Computed values

[PBE] ordered AlAs₀.₅P₀.₅ (P4̄m2, tetragonal), -1.5% [110] uniaxial strain: static dielectric constant = 10.9
[PBEsol] 4H-SiC, initial symmetry P63mc, configuration 1: static dielectric constant = 10.6; vs experiment: static permittivity 10.2 (4H)
[PBEsol] TiSiO₄ (Cmmm, orthorhombic) (remark: doubtful): static dielectric constant = 103.2; vs experiment: Ti0.5Si0.5O2 (alloy): static permittivity 23 (sol-gel film calcined at 600 C, 0.5 kHz to 13 MHz, approximate)
[PBE] Li3Bi (P63/mmc), -1.6% uniaxial strain along [0001] (remark: doubtful): static dielectric constant = 14.3
[PBEsol] KInS2 (R-3m), +1.5% biaxial strain in the (0001) plane, other dimensions held: static dielectric constant = 13.8
[PBEsol] ordered Sc₀.₅Al₀.₅N (R3̄m, rhombohedral), lattice parameters set to InAlN₂ values: static dielectric constant = 42.5
[LDA] ordered AlP₀.₇₅As₀.₂₅ (Amm2, orthorhombic) (remark: doubtful): static dielectric constant = 10.7
[PBE] tetragonal LaOCl (P4/nmm, tetragonal), +3% (001) biaxial strain: static dielectric constant = 23.0; vs experiment: LaOCl (P4/nmm): static permittivity 10.8 (nanostructure, along c)
[PBE] α-BiB₃O₆ (C2, monoclinic), -2.4% [001] uniaxial strain (remark: doubtful: it relaxed to a cell whose proportions differ from the given one's by over 8%): static dielectric constant = 8.3; vs experiment: unstrained BiB3O6 (α, C2): static permittivity 12 (single crystal, 298 K, eps11 component, constant stress, impedance method)
[PBE] ordered Sn₀.₂₅Ge₀.₇₅O₂ (Cmmm, orthorhombic), -4.5% [001] uniaxial strain: static dielectric constant = 19.5
[PBEsol] ZnHF (F4̄3m, cubic): static dielectric constant = 36.5
[PBEsol] ScYN₂ (P3m1, trigonal): static dielectric constant = 17.1
[r2SCAN] InGaP2 (Pmn21), -2.25% biaxial strain in the (001) plane: static dielectric constant = 12.0
[PBE] B2 CsCl, +1.5% (110) biaxial strain: static dielectric constant = 10.8; vs experiment: unstrained CsCl (Pm-3m): static permittivity 7.2 (table mostly at 300 K)
[PBEsol] Sc₅AlN₆ (P6̄m2, hexagonal): static dielectric constant = 26.2
[PBEsol] SrHF (F4̄3m, cubic): static dielectric constant = 8.1